DFT results

When Al5Ir2Co2Rh (P4/mmm, No. 123) (lattice parameters set to RhCo2Ni2Al5 values) is calculated with r²SCAN, the bulk modulus is 279 GPa. When VNiO4 (C2/m, No. 12) is calculated with GGA-PBEsol (remark: doubtful), the bulk modulus is 168 GPa. When PdTa5 (C2/m, No. 12) is calculated with PET-OMAD-S (machine-learned potential), the bulk modulus is 194 GPa. We ran rVV10 on NbSSe (R3m, No. 160) and found that its bulk modulus is 48 GPa. We ran r²SCAN on ZnCd2MgSe4 (P-42m, No. 111) and found that its bulk modulus is 54 GPa. We ran PET-OMat-S (machine-learned potential) on AsSbSTe2 (Cm) (remark: doubtful: it relaxed to a cell whose proportions differ from the given one's by over 8%) and found that its bulk modulus is 16 GPa. We ran EAM (force field) on Cu9FeTi2 (P4/mmm, No. 123) and found that its bulk modulus is 59 GPa. When ScSiS3 (P-31m, No. 162) is calculated with PET-OMAD-S+D3(BJ) (machine-learned potential), the bulk modulus is 39 GPa. We ran rVV10 on Ge2SbTe2Se (Pm, No. 6) and found that its bulk modulus is 24 GPa. When PbTe (lead(II) telluride) (P63/mmc, No. 194) (starting from the NiAs-type structure) is calculated with LDA, the bulk modulus is 47 GPa. In experiments on PbTe (rock salt, Fm-3m), the bulk modulus is 45.6 GPa (0 K, ultrasonic wave velocity in single crystal). We ran PET-OMat-S (machine-learned potential) on Ni3PtCo2Fe4 (Amm2, No. 38) and found that its bulk modulus is 155 GPa. When Sc5AsO4 (Immm, No. 71) is calculated with r²SCAN, the bulk modulus is 145 GPa.